DFT results

Task: estimate the HSE06 + SOC result for holes in InTa(PO4)2 (C2/m).
Answer: peak relaxation-time-normalized power factor at 300 K 12 ×10¹⁰ W/(m K² s), peak relaxation-time-normalized power factor at 600 K 17 ×10¹⁰ W/(m K² s) and peak relaxation-time-normalized power factor at 900 K 18 ×10¹⁰ W/(m K² s)

Q: What does r2SCAN meta-GGA give for rhombohedral UCaO4 (R-3m, No. 166) (at 600 K)?
A: The median phonon mean free path for heat conduction is 8.1 nm, the median vg of heat-carrying phonons is 3.0 km/s and the thermal-conductivity-weighted median phonon lifetime is 3.1 ps.

Task: estimate the HSE06 + SOC result for CB electrons in orthorhombic ZrGeTe4 (Cmc2_1, No. 36).
Answer: Seebeck coefficient S at T = 900 K and doping concentration 1e+18 cm⁻³ -181 μV K⁻¹, Seebeck coefficient S at T = 900 K and doping concentration 1e+19 cm⁻³ -407 μV K⁻¹, Seebeck coefficient S at T = 900 K and doping concentration 1e+20 cm⁻³ -243 μV K⁻¹ and Seebeck coefficient S at T = 900 K and doping concentration 1e+21 cm⁻³ -86 μV K⁻¹

Q: What does r2SCAN meta-GGA give for maldonite (BiAu2)?
A: The relative increase in electrical resistivity with temperature at 300 K is 0.34 % per K, the 77 K resistivity is 16 micro-ohm cm, the 8 nm wire resistivity at 300 K along the best of three axes is 87 micro-ohm cm, the current-weighted electron mean free path at 300 K is 3.7 nm, the Drude scattering time τ at 300 K is 3.9 fs and the electronic thermal conductivity from the Wiedemann–Franz law at 300 K is 11 W m⁻¹ K⁻¹.

Q: What does r2SCAN+U give for monoclinic MoGdBa2O6 (C2/m, No. 12)?
A: The minimum Mo–O interatomic distance is 1.91 angstrom, the minimum Gd–O interatomic distance is 2.26 angstrom and the minimum Ba–O interatomic distance is 2.80 angstrom.

Q: What does r2SCAN + SOC give for rhombohedral Pd3Sr2O8 (R-3m, No. 166) (remark: The undoped crystal's own electrons and holes change the coefficient by 10 μV/K or more up to 10¹⁸ per cm³ at 600 K and up to 10¹⁹ at 900 K, and the second set's often at heavier doping and lower temperature too. Those values, of which some even have their sign reversed, hang on the gap, and on giving electrons and holes the same relaxation time. r2SCAN usually makes a gap too narrow. HSE06 gives these bands a gap of 2.35 eV)?
A: The intrinsic electron or hole concentration at 600 K is 2.6e+17 cm⁻³ and the intrinsic electron or hole concentration at 900 K is 6.7e+18 cm⁻³.

Q: What does r2SCAN meta-GGA give for orthorhombic Ti4BaO9 (Pmmn, No. 59)?
A: The compliance coefficient S11 (0 K) is 4.77 1/TPa, the compliance coefficient S22 (0 K) is 5.63 1/TPa, the compliance coefficient S33 (0 K) is 5.42 1/TPa, the compliance coefficient S12 (0 K) is -1.85 1/TPa, the compliance coefficient S13 (0 K) is -1.46 1/TPa and the compliance coefficient S23 (0 K) is -1.24 1/TPa.

Task: estimate the PBEsol + SOC result for orthorhombic PtMo (Pmma, No. 51).
Answer: λep 0.49, share of the total EPC constant due to the three lowest-frequency phonon branches 25 %, Tc 1.4 K, superconducting critical temperature Tc (anisotropic calculation) 1.6 K, Tc^McMillan 1.5 K and Tc (Allen-Dynes) 1.5 K

Q: What does r2SCAN meta-GGA give for NaLa2(CO3)3F (P-6m2)?
A: The electron Fröhlich parameter αe is 7.23, the Fröhlich coupling constant α for holes is 6.82 and the average LO phonon energy is 53 meV.

Task: estimate the r2SCAN meta-GGA result for CdSiAsP (I212121) (remark: signs depend on the cell's orientation).
Answer: piezo constant e14 -0.16 C/m², piezo constant e25 -0.16 C/m² and piezo constant e36 0.06 C/m²

Task: estimate the r2SCAN meta-GGA result for tetragonal BeCa2Ge2O7 (P-42_1m, No. 113).
Answer: square root of the per-axis mean-square displacement (MSD) of Ca at 0 K 0.052 angstrom, square root of the per-axis mean-square displacement (MSD) of Be at 0 K 0.060 angstrom, square root of the per-axis mean-square displacement (MSD) of Ge at 0 K 0.036 angstrom and square root of the per-axis mean-square displacement (MSD) of O at 0 K 0.061 angstrom

Q: What does r2SCAN meta-GGA give for β1-AlCu3 (Fm-3m, No. 225)?
A: The wavenumber shift per unit pressure of the highest-lying mode is 3.6 cm-1/GPa, the mode gamma of the highest-energy phonon is 1.82, the γ_min for phonon modes with ω ≥ 50 cm-1 is 1.82 and the bulk modulus B is 151 GPa.

Experiment gives CdKSb (P4/nmm) a thermal conductivity of 0.82 W/(m K) (polycrystal, 300 K, less the electrons' part).
Task: estimate the r2SCAN+rVV10 result for tetragonal CdKSb (P4/nmm, No. 129) (at 300 K).
Answer: κ_lat 1.7 W m⁻¹ K⁻¹, isotopically pure lattice thermal conductivity 1.7 W m⁻¹ K⁻¹, lattice thermal conductivity κL for 100 nm grains 1.3 W m⁻¹ K⁻¹, lattice thermal diffusivity (D_lat) 1.3 mm²/s, isochoric heat capacity per unit volume 1.29 MJ/(m³ K) and Cv-weighted anharmonic phonon linewidth as % of frequency 2.7

Q: What does r2SCAN meta-GGA give for tetragonal Cu2Y2O2TeS (P4mm, No. 99)?
A: The rms thermal displacement of Te atoms parallel to c at 298 K is 0.098 angstrom, the root mean square atomic displacement (Te, ⊥ c, 298 K) is 0.096 angstrom, the rms thermal displacement of S atoms parallel to c at 298 K is 0.091 angstrom and the root mean square atomic displacement (S, ⊥ c, 298 K) is 0.105 angstrom.

Q: What does r2SCAN meta-GGA give for trigonal ordered Ga0.5Al0.5N (P3m1, No. 156) (at 300 K)?
A: The phonon frequency at which cumulative κ_lat reaches 50% of the total is 108 cm-1 and the phonon frequency at which cumulative κ_lat reaches 90% of the total is 285 cm-1.

Task: estimate the r2SCAN+U and HSE06 result for monoclinic MnCoCa3O6 (C2/c, No. 15) (remark: has imaginary modes).
Answer: ion-clamped dielectric constant 4.30, refr. index 2.07, refractive index anisotropy (Δn) 0.147, reflectance R (hν < Eg) 0.122, electronic polarizability volume 15.9 Å³ per formula unit and highest polar longitudinal optical phonon frequency 693 cm-1

Q: What does r2SCAN + SOC give for electrons in ZnGa2Te2S2 (P1)?
A: The Seebeck coefficient S at T = 300 K and doping concentration 1e+18 cm⁻³ is -394 μV K⁻¹, the Seebeck coefficient S at T = 300 K and doping concentration 1e+19 cm⁻³ is -213 μV K⁻¹, the Seebeck coefficient S at T = 300 K and doping concentration 1e+20 cm⁻³ is -98 μV K⁻¹ and the Seebeck coefficient S at T = 300 K and doping concentration 1e+21 cm⁻³ is -41 μV K⁻¹.

Q: What does r2SCAN+U give for tetragonal TaRhNiO6 (P4_2nm, No. 102) (at 300 K)?
A: The κ_lat is 6.1 W m⁻¹ K⁻¹, the isotopically pure lattice thermal conductivity is 6.1 W m⁻¹ K⁻¹, the lattice thermal conductivity κL for 100 nm grains is 3.7 W m⁻¹ K⁻¹, the lattice thermal diffusivity (D_lat) is 2.1 mm²/s, the isochoric heat capacity per unit volume is 2.89 MJ/(m³ K) and the Cv-weighted anharmonic phonon linewidth as % of frequency is 2.1.

Q: What does r2SCAN meta-GGA give for Nd2Sn2O7 (Fd-3m)?
A: The average LO phonon energy is 61 meV.

Q: What does r2SCAN meta-GGA give for hexagonal Li10N3Br (P-6m2, No. 187)?
A: The frequency of the most intense IR-active phonon is 460 cm-1, the absolute infrared intensity of the most intense band is 2093 km/mol, the total infrared absorption intensity is 6939 km/mol and the highest polar longitudinal optical phonon frequency is 749 cm-1.

Q: What does r2SCAN meta-GGA give for monoclinic Mg2AsO4F (Cc, No. 9) (remark: signs depend on the cell's orientation)?
A: The piezo constant e11 is -0.20 C/m², the piezo constant e12 is -0.25 C/m², the piezo constant e13 is 0.05 C/m², the piezo constant e15 is -0.09 C/m², the piezo constant e24 is 0.00 C/m² and the piezo constant e26 is -0.09 C/m².

Task: estimate the r2SCAN and r2SCAN+rVV10 result for orthorhombic MgGe2Te3 (Immm, No. 71) (remark: has imaginary modes).
Answer: ion-clamped dielectric constant 35.3, refr. index 5.94, refractive index anisotropy (Δn) 2.137, reflectance R (hν < Eg) 0.507, electronic polarizability volume 34.6 Å³ per formula unit and highest polar longitudinal optical phonon frequency 214 cm-1

Experiment gives Ta2O5 (phase not stated) a thermal conductivity of 0.12 W/(m K) (cross-plane, 0.5-2.0 um sputtered film on silicon) and a thermal conductivity of 0.2 W/(m K) (thin film coating, photothermal displacement).
Q: What does r2SCAN meta-GGA give for Ta2O5 (Cm) (at 300 K)?
A: The lattice thermal conductivity (κl) along [100] is 2.5 W m⁻¹ K⁻¹, the lattice thermal conductivity κl in the b direction is 1.8 W m⁻¹ K⁻¹ and the κph ∥ c is 3.3 W m⁻¹ K⁻¹.

Task: estimate the r2SCAN meta-GGA result for orthorhombic CrSmS3 (Pnma, No. 62) (at 300 K).
Answer: phonon thermal conductivity in the a direction inside one 100 nm grain 1.8 W m⁻¹ K⁻¹, intragranular κ_lat along the b axis (grain size 100 nm) 5.2 W m⁻¹ K⁻¹ and κL ∥ c (within one 100 nm grain) 2.2 W m⁻¹ K⁻¹